Simulation summary

Calculations on Al$_{10}$Si$_{2}$O$_{19}$ (Pm, no. 6) with Boltzmann equation in r2SCAN yield a wave-like tunneling fraction of the lattice thermal conductivity at 300 K from the Boltzmann transport equation with r2SCAN of 3.73 %, a max-to-min anisotropy ratio of the phonon thermal conductivity at 300 K from r²SCAN BTE calculations of 5.14, a smallest principal value of the lattice thermal conductivity tensor at 300 K from the Boltzmann transport equation with r²SCAN of 6.90 W m-1 K-1, an average relative linewidth ⟨Γ/ω⟩ at 300 K from the r2SCAN phonon Boltzmann equation of 0.84 % and a lattice thermal conductivity (κ$_{xx}$ + κ$_{yy}$ + κ$_{zz}$)/3 at 300 K in r2SCAN of 16.88 W m-1 K-1.
With Boltzmann equation in r2SCAN+rVV10, we obtain for MgCd$_{2}$Se$_{3}$ (Imm2, no. 44) a wave-like tunneling fraction of the lattice thermal conductivity at 300 K from the Boltzmann transport equation with r2SCAN of 1.63 %, a max-to-min anisotropy ratio of the phonon thermal conductivity at 300 K from r²SCAN BTE calculations of 1.35, a smallest principal value of the lattice thermal conductivity tensor at 300 K from the Boltzmann transport equation with r²SCAN of 4.18 W m-1 K-1, an average relative linewidth ⟨Γ/ω⟩ at 300 K from the r2SCAN phonon Boltzmann equation of 1.76 % and an average lattice thermal conductivity at 300 K (r2SCAN+rVV10) of 4.94 W m-1 K-1.
Calculations on rock-salt manganese selenide with Boltzmann equation in r2SCAN yield a wave-like tunneling fraction of the lattice thermal conductivity at 300 K from the Boltzmann transport equation with r2SCAN of 3.59 % and an average relative linewidth ⟨Γ/ω⟩ at 300 K from the r2SCAN phonon Boltzmann equation of 3.71 %.
Calculations on γ-Sr$_{2}$GeSe$_{4}$ with Boltzmann equation in r2SCAN+rVV10 yield a wave-like tunneling fraction of the lattice thermal conductivity at 300 K from the Boltzmann transport equation with r2SCAN of 27.00 %, a max-to-min anisotropy ratio of the phonon thermal conductivity at 300 K from r²SCAN BTE calculations of 1.08, a smallest principal value of the lattice thermal conductivity tensor at 300 K from the Boltzmann transport equation with r²SCAN of 0.59 W m-1 K-1, an average relative linewidth ⟨Γ/ω⟩ at 300 K from the r2SCAN phonon Boltzmann equation of 3.50 % and an average lattice thermal conductivity at 300 K from the Boltzmann transport equation with r2SCAN of 0.61 W m-1 K-1.
With Boltzmann equation in r2SCAN+rVV10, we obtain for Ca2In2S5 (P-3m1) a wave-like tunneling fraction of the lattice thermal conductivity at 300 K from the Boltzmann transport equation with r2SCAN of 1.96 %, a max-to-min anisotropy ratio of the phonon thermal conductivity at 300 K from r²SCAN BTE calculations of 5.59, a smallest principal value of the lattice thermal conductivity tensor at 300 K from r²SCAN with van der Waals interactions of 1.89 W m-1 K-1, a mean fractional phonon linewidth ⟨Γ/ω⟩ at T = 300 K from vdW-corrected r²SCAN of 1.2 % and an average lattice thermal conductivity at 300 K from the Boltzmann transport equation with r2SCAN of 7.69 W m-1 K-1.
Calculations on gallium(III) telluride (Ga$_{2}$Te$_{3}$) (Cc, no. 9) with Boltzmann equation in r2SCAN+rVV10 yield a wave-like tunneling fraction of the lattice thermal conductivity at 300 K from the Boltzmann transport equation with r2SCAN of 1.88 %, a max-to-min anisotropy ratio of the phonon thermal conductivity at 300 K from r²SCAN BTE calculations of 1.44, a smallest principal value of the lattice thermal conductivity tensor at 300 K from the Boltzmann transport equation with r²SCAN of 2.59 W m-1 K-1, an average relative linewidth ⟨Γ/ω⟩ at 300 K from the r2SCAN phonon Boltzmann equation of 1.07 %, an average lattice thermal conductivity at 300 K from the Boltzmann transport equation with r2SCAN of 3.22 W m-1 K-1 and an average lattice thermal conductivity at 300 K for a grain size of 20 nm (r2SCAN+rVV10) of 1.08 W m-1 K-1. In the lab, Ga2Te3 (F-43m) shows a thermal conductivity of 0.5 W/(m K) (lowest value, nearly temperature independent).
Calculations on NaSb$_{3}$O$_{4}$Br$_{2}$ (Amm2, no. 38) with Boltzmann equation in r2SCAN+rVV10 yield a wave-like tunneling fraction of the lattice thermal conductivity at 300 K from the Boltzmann transport equation with r2SCAN of 11.39 %, a max-to-min anisotropy ratio of the phonon thermal conductivity at 300 K from r²SCAN BTE calculations of 2.73, a smallest principal value of the lattice thermal conductivity tensor at 300 K from the Boltzmann transport equation with r²SCAN of 1.32 W m-1 K-1, an average relative linewidth ⟨Γ/ω⟩ at 300 K from the r2SCAN phonon Boltzmann equation of 4.51 % and an average lattice thermal conductivity at 300 K from the Boltzmann transport equation with r2SCAN of 2.79 W m-1 K-1.
With Boltzmann equation in r2SCAN, we obtain for SrCu$_{2}$GeSe$_{4}$ (Ama2, no. 40) a wave-like tunneling fraction of the lattice thermal conductivity at 300 K from the Boltzmann transport equation with r2SCAN of 15.03 %, a max-to-min anisotropy ratio of the phonon thermal conductivity at 300 K from r²SCAN BTE calculations of 1.48, a smallest principal value of the lattice thermal conductivity tensor at 300 K from the Boltzmann transport equation with r²SCAN of 1.00 W m-1 K-1, an average relative linewidth ⟨Γ/ω⟩ at 300 K from the r2SCAN phonon Boltzmann equation of 4.41 % and an average lattice thermal conductivity at 300 K from the Boltzmann transport equation with r2SCAN of 1.31 W m-1 K-1.
Calculations on Ca6HfO8 (Fm-3m) with Boltzmann equation in r2SCAN yield a wave-like tunneling fraction of the lattice thermal conductivity at 300 K from the Boltzmann transport equation with r2SCAN of 4.75 %, a max-to-min anisotropy ratio of the phonon thermal conductivity at 300 K from r²SCAN BTE calculations of 1.00, a κ$_{lat}$ along the lowest-conductivity axis (T = 300 K, r²SCAN) of 7.50 W m-1 K-1, an average relative linewidth ⟨Γ/ω⟩ at 300 K from the r2SCAN phonon Boltzmann equation of 1.77 % and an average lattice thermal conductivity at 300 K from the Boltzmann transport equation with r2SCAN of 7.53 W m-1 K-1.
With Boltzmann equation in r2SCAN, we obtain for CaMgZnAs2 (P3m1) a wave-like tunneling fraction of the lattice thermal conductivity at 300 K from the Boltzmann transport equation with r2SCAN of 2.35 %, a max-to-min anisotropy ratio of the phonon thermal conductivity at 300 K from r²SCAN BTE calculations of 1.49, a κ$_{lat}$ along the lowest-conductivity axis (T = 300 K, r²SCAN) of 3.23 W m-1 K-1, an average relative linewidth ⟨Γ/ω⟩ at 300 K from the r2SCAN phonon Boltzmann equation of 1.27 % and an average lattice thermal conductivity at 300 K from the Boltzmann transport equation with r2SCAN of 4.28 W m-1 K-1.
With Boltzmann equation in r2SCAN, we obtain for yttrium pentaphosphate (YP$_{5}$O$_{14}$) (Pnma, no. 62) a wave-like tunneling fraction of the lattice thermal conductivity at 300 K from the Boltzmann transport equation with r2SCAN of 26.87 % and a r2SCAN average phonon linewidth-to-frequency ratio at 300 K of 2.2 %.
Calculations on gallium germanium telluride (GaGeTe) (R$\bar{3}$m, no. 166) with Boltzmann equation in r2SCAN+D4 yield a wave-like tunneling fraction of the lattice thermal conductivity at 300 K from the Boltzmann transport equation with r2SCAN of 0.29 %, an average lattice thermal conductivity at 300 K from the Boltzmann transport equation with r2SCAN of 14.28 W m-1 K-1, a mean fractional phonon linewidth ⟨Γ/ω⟩ at T = 300 K from vdW-corrected r²SCAN of 0.5 %, a smallest principal value of the lattice thermal conductivity tensor at 300 K from r²SCAN with van der Waals interactions of 1.699 W m-1 K-1 and a max-to-min anisotropy ratio of the phonon thermal conductivity at 300 K from r²SCAN BTE calculations of 12.11.
Calculations on V$_{2}$SiO$_{5}$ (I4$_{1}$/amd, no. 141) with Boltzmann equation in r2SCAN yield a wave-like tunneling fraction of the lattice thermal conductivity at 300 K from the Boltzmann transport equation with r2SCAN of 9.44 % and a r2SCAN average phonon linewidth-to-frequency ratio at 300 K of 2.1 %.
With Boltzmann equation in r2SCAN, we obtain for hawleyite (cadmium sulfide) a wave-like tunneling fraction of the lattice thermal conductivity at 300 K from the Boltzmann transport equation with r2SCAN of 0.69 %, a max-to-min anisotropy ratio of the phonon thermal conductivity at 300 K from r²SCAN BTE calculations of 1.00, a smallest principal value of the lattice thermal conductivity tensor at 300 K from the Boltzmann transport equation with r²SCAN of 15.21 W m-1 K-1, an average relative linewidth ⟨Γ/ω⟩ at 300 K from the r2SCAN phonon Boltzmann equation of 0.80 % and an average lattice thermal conductivity at 300 K from the Boltzmann transport equation with r2SCAN of 15.21 W m-1 K-1. As measured, CdS (P63mc) has a thermal conductivity of 20 W/(m K) (283 K, handbook value).
With Boltzmann equation in r2SCAN, we obtain for SrTe$_{3}$O$_{8}$ (C2/c, no. 15) a wave-like tunneling fraction of the lattice thermal conductivity at 300 K from the Boltzmann transport equation with r2SCAN of 6.75 %, a max-to-min anisotropy ratio of the phonon thermal conductivity at 300 K from r²SCAN BTE calculations of 2.08, a smallest principal value of the lattice thermal conductivity tensor at 300 K from the Boltzmann transport equation with r²SCAN of 3.13 W m-1 K-1, an average relative linewidth ⟨Γ/ω⟩ at 300 K from the r2SCAN phonon Boltzmann equation of 1.52 % and a lattice thermal conductivity (κ$_{xx}$ + κ$_{yy}$ + κ$_{zz}$)/3 at 300 K in r2SCAN of 4.44 W m-1 K-1.
With Boltzmann equation in r2SCAN, we obtain for olivine-type Mn$_{2}$SiS$_{4}$ a wave-like tunneling fraction of the lattice thermal conductivity at 300 K from the Boltzmann transport equation with r2SCAN of 12.00 % and a r2SCAN average phonon linewidth-to-frequency ratio at 300 K of 2.8 %.
With Boltzmann equation in r2SCAN, we obtain for NaSi$_{2}$N$_{3}$ (Cmc2$_{1}$, no. 36) a wave-like tunneling fraction of the lattice thermal conductivity at 300 K from the Boltzmann transport equation with r2SCAN of 0.98 %, a max-to-min anisotropy ratio of the phonon thermal conductivity at 300 K from r²SCAN BTE calculations of 1.24, a smallest principal value of the lattice thermal conductivity tensor at 300 K from the Boltzmann transport equation with r²SCAN of 34.16 W m-1 K-1, an average relative linewidth ⟨Γ/ω⟩ at 300 K from the r2SCAN phonon Boltzmann equation of 0.60 % and a lattice thermal conductivity (κ$_{xx}$ + κ$_{yy}$ + κ$_{zz}$)/3 at 300 K in r2SCAN of 38.8 W m-1 K-1.
Calculations on SrY$_{2}$Si$_{3}$O$_{10}$ (P$\bar{1}$, no. 2) with Boltzmann equation in r2SCAN yield a wave-like tunneling fraction of the lattice thermal conductivity at 300 K from the Boltzmann transport equation with r2SCAN of 14.03 %, a max-to-min anisotropy ratio of the phonon thermal conductivity at 300 K from r²SCAN BTE calculations of 1.28, a κ$_{lat}$ along the lowest-conductivity axis (T = 300 K, r²SCAN) of 2.73 W m-1 K-1, an average relative linewidth ⟨Γ/ω⟩ at 300 K from the r2SCAN phonon Boltzmann equation of 1.86 % and an average lattice thermal conductivity at 300 K from the Boltzmann transport equation with r2SCAN of 3.05 W m-1 K-1.
Calculations on Y4Al4O11 (P1) with Boltzmann equation in r2SCAN yield a wave-like tunneling fraction of the lattice thermal conductivity at 300 K from the Boltzmann transport equation with r2SCAN of 7.34 %, a max-to-min anisotropy ratio of the phonon thermal conductivity at 300 K from r²SCAN BTE calculations of 1.41, a smallest principal value of the lattice thermal conductivity tensor at 300 K from the Boltzmann transport equation with r²SCAN of 7.39 W m-1 K-1, an average relative linewidth ⟨Γ/ω⟩ at 300 K from the r2SCAN phonon Boltzmann equation of 1.70 % and a lattice thermal conductivity (κ$_{xx}$ + κ$_{yy}$ + κ$_{zz}$)/3 at 300 K in r2SCAN of 9.09 W m-1 K-1.
With Boltzmann equation in r2SCAN, we obtain for Rb2W2O7 (P21/c) a wave-like tunneling fraction of the lattice thermal conductivity at 300 K from the Boltzmann transport equation with r2SCAN of 12.86 %, a max-to-min anisotropy ratio of the phonon thermal conductivity at 300 K from r²SCAN BTE calculations of 5.74, a smallest principal value of the lattice thermal conductivity tensor at 300 K from the Boltzmann transport equation with r²SCAN of 0.67 W m-1 K-1, an average relative linewidth ⟨Γ/ω⟩ at 300 K from the r2SCAN phonon Boltzmann equation of 3.11 %, an average lattice thermal conductivity at 300 K from the Boltzmann transport equation with r2SCAN of 2.30 W m-1 K-1 and an average lattice thermal conductivity at 300 K for a grain size of 20 nm (r2SCAN) of 1.69 W m-1 K-1.
With Boltzmann equation in r2SCAN+rVV10, we obtain for BaAgP (P6$_{3}$/mmc, no. 194) a wave-like tunneling fraction of the lattice thermal conductivity at 300 K from the Boltzmann transport equation with r2SCAN of 2.06 %, a max-to-min anisotropy ratio of the phonon thermal conductivity at 300 K from r²SCAN BTE calculations of 1.02, a smallest principal value of the lattice thermal conductivity tensor at 300 K from the Boltzmann transport equation with r²SCAN of 4.25 W m-1 K-1, an average relative linewidth ⟨Γ/ω⟩ at 300 K from the r2SCAN phonon Boltzmann equation of 1.26 % and an average lattice thermal conductivity at 300 K from the Boltzmann transport equation with r2SCAN of 4.28 W m-1 K-1.
With Boltzmann equation in r2SCAN, we obtain for Al2Ge2O7 (C2/c) a wave-like tunneling fraction of the lattice thermal conductivity at 300 K from the Boltzmann transport equation with r2SCAN of 4.56 %, a max-to-min anisotropy ratio of the phonon thermal conductivity at 300 K from r²SCAN BTE calculations of 1.05, a smallest principal value of the lattice thermal conductivity tensor at 300 K from the Boltzmann transport equation with r²SCAN of 11.95 W m-1 K-1, an average relative linewidth ⟨Γ/ω⟩ at 300 K from the r2SCAN phonon Boltzmann equation of 1.25 % and a lattice thermal conductivity (κ$_{xx}$ + κ$_{yy}$ + κ$_{zz}$)/3 at 300 K in r2SCAN of 12.2 W m-1 K-1.
Calculations on X2-scandium oxyorthosilicate (C2/c, no. 15) with Boltzmann equation in r2SCAN yield a wave-like tunneling fraction of the lattice thermal conductivity at 300 K from the Boltzmann transport equation with r2SCAN of 24.14 %, a max-to-min anisotropy ratio of the phonon thermal conductivity at 300 K from r²SCAN BTE calculations of 1.22, a smallest principal value of the lattice thermal conductivity tensor at 300 K from the Boltzmann transport equation with r²SCAN of 3.29 W m-1 K-1, an average relative linewidth ⟨Γ/ω⟩ at 300 K from the r2SCAN phonon Boltzmann equation of 2.72 % and a lattice thermal conductivity (κ$_{xx}$ + κ$_{yy}$ + κ$_{zz}$)/3 at 300 K in r2SCAN of 3.57 W m-1 K-1. Experimentally, it has a thermal conductivity of 7.5 W/(m K) (monoclinic C2/c, single crystal, 303 K, undoped).
With Boltzmann equation in r2SCAN, we obtain for LaGeBO5 (P31) a wave-like tunneling fraction of the lattice thermal conductivity at 300 K from the Boltzmann transport equation with r2SCAN of 13.72 %, a max-to-min anisotropy ratio of the phonon thermal conductivity at 300 K from r²SCAN BTE calculations of 1.82, a κ$_{lat}$ along the lowest-conductivity axis (T = 300 K, r²SCAN) of 2.66 W m-1 K-1, an average relative linewidth ⟨Γ/ω⟩ at 300 K from the r2SCAN phonon Boltzmann equation of 2.04 % and an average lattice thermal conductivity at 300 K from the Boltzmann transport equation with r2SCAN of 3.38 W m-1 K-1.
Calculations on double perovskite La$_{2}$MgGeO$_{6}$ with Boltzmann equation in r2SCAN yield a wave-like tunneling fraction of the lattice thermal conductivity at 300 K from the Boltzmann transport equation with r2SCAN of 12.93 %, a max-to-min anisotropy ratio of the phonon thermal conductivity at 300 K from r²SCAN BTE calculations of 1.40, a smallest principal value of the lattice thermal conductivity tensor at 300 K from the Boltzmann transport equation with r²SCAN of 2.63 W m-1 K-1, an average relative linewidth ⟨Γ/ω⟩ at 300 K from the r2SCAN phonon Boltzmann equation of 2.95 % and a lattice thermal conductivity (κ$_{xx}$ + κ$_{yy}$ + κ$_{zz}$)/3 at 300 K in r2SCAN of 2.98 W m-1 K-1.
With Boltzmann equation in r2SCAN, we obtain for lithium aluminum telluride (LiAlTe$_{2}$) (I$\bar{4}$2d, no. 122) a wave-like tunneling fraction of the lattice thermal conductivity at 300 K from the Boltzmann transport equation with r2SCAN of 1.32 %, a max-to-min anisotropy ratio of the phonon thermal conductivity at 300 K from r²SCAN BTE calculations of 1.35, a smallest principal value of the lattice thermal conductivity tensor at 300 K from the Boltzmann transport equation with r²SCAN of 6.39 W m-1 K-1, an average relative linewidth ⟨Γ/ω⟩ at 300 K from the r2SCAN phonon Boltzmann equation of 1.12 %, an average lattice thermal conductivity at 300 K from the Boltzmann transport equation with r2SCAN of 7.13 W m-1 K-1 and an average lattice thermal conductivity at 300 K for a grain size of 20 nm (r2SCAN) of 1.75 W m-1 K-1.
With Boltzmann equation in r2SCAN+rVV10, we obtain for SrCu$_{3}$Se$_{3}$ (R$\bar{3}$, no. 148) a wave-like tunneling fraction of the lattice thermal conductivity at 300 K from the Boltzmann transport equation with r2SCAN of 17.20 % and an average relative linewidth ⟨Γ/ω⟩ at 300 K from the r2SCAN phonon Boltzmann equation of 5.23 %.
With Boltzmann equation in r2SCAN+rVV10, we obtain for ZnInGaTe$_{4}$ (I$\bar{4}$, no. 82) a wave-like tunneling fraction of the lattice thermal conductivity at 300 K from the Boltzmann transport equation with r2SCAN of 1.08 %, a max-to-min anisotropy ratio of the phonon thermal conductivity at 300 K from r²SCAN BTE calculations of 1.27, a smallest principal value of the lattice thermal conductivity tensor at 300 K from the Boltzmann transport equation with r²SCAN of 3.69 W m-1 K-1, an average relative linewidth ⟨Γ/ω⟩ at 300 K from the r2SCAN phonon Boltzmann equation of 0.95 % and an average lattice thermal conductivity at 300 K from the Boltzmann transport equation with r2SCAN of 4.34 W m-1 K-1.
With Boltzmann equation in r2SCAN+rVV10, we obtain for GaS (R-3m) a wave-like tunneling fraction of the lattice thermal conductivity at 300 K from the Boltzmann transport equation with r2SCAN of 0.23 %, a max-to-min anisotropy ratio of the phonon thermal conductivity at 300 K from r²SCAN BTE calculations of 12.25, a smallest principal value of the lattice thermal conductivity tensor at 300 K from the Boltzmann transport equation with r²SCAN of 2.70 W m-1 K-1, an average relative linewidth ⟨Γ/ω⟩ at 300 K from the r2SCAN phonon Boltzmann equation of 0.53 % and an average lattice thermal conductivity at 300 K (r2SCAN+rVV10) of 22.9 W m-1 K-1. When GaS (P63/mmc) is measured, the thermal conductivity is 10 W/(m K) (single crystal, in the basal plane, 295 K, steady-state heat flow).
Calculations on NaPr$_{3}$Ge$_{4}$O$_{13}$ (P$\bar{1}$, no. 2) with Boltzmann equation in r2SCAN yield a wave-like tunneling fraction of the lattice thermal conductivity at 300 K from the Boltzmann transport equation with r2SCAN of 27.60 %, a max-to-min anisotropy ratio of the phonon thermal conductivity at 300 K from r²SCAN BTE calculations of 1.43, a smallest principal value of the lattice thermal conductivity tensor at 300 K from the Boltzmann transport equation with r²SCAN of 1.46 W m-1 K-1, an average relative linewidth ⟨Γ/ω⟩ at 300 K from the r2SCAN phonon Boltzmann equation of 2.56 % and a lattice thermal conductivity (κ$_{xx}$ + κ$_{yy}$ + κ$_{zz}$)/3 at 300 K in r2SCAN of 1.7 W m-1 K-1.
Calculations on t-lanthanum vanadate with Boltzmann equation in r2SCAN yield a wave-like tunneling fraction of the lattice thermal conductivity at 300 K from the Boltzmann transport equation with r2SCAN of 3.59 %, a lattice thermal conductivity anisotropy κ$_{max}$/κ$_{min}$ at 300 K (r2SCAN) of 1.41, a κ$_{lat}$ along the lowest-conductivity axis (T = 300 K, r²SCAN) of 7.08 W m-1 K-1, a r2SCAN average phonon linewidth-to-frequency ratio at 300 K of 1.9 % and an average lattice thermal conductivity at 300 K from the Boltzmann transport equation with r2SCAN of 8.04 W m-1 K-1.
Calculations on RaMg$_{2}$Sb$_{2}$O$_{8}$ (R$\bar{3}$, no. 148) with Boltzmann equation in r2SCAN yield a wave-like tunneling fraction of the lattice thermal conductivity at 300 K from the Boltzmann transport equation with r2SCAN of 22.84 %, a max-to-min anisotropy ratio of the phonon thermal conductivity at 300 K from r²SCAN BTE calculations of 1.85, a smallest principal value of the lattice thermal conductivity tensor at 300 K from the Boltzmann transport equation with r²SCAN of 1.03 W m-1 K-1, an average relative linewidth ⟨Γ/ω⟩ at 300 K from the r2SCAN phonon Boltzmann equation of 4.17 % and a lattice thermal conductivity (κ$_{xx}$ + κ$_{yy}$ + κ$_{zz}$)/3 at 300 K in r2SCAN of 1.62 W m-1 K-1.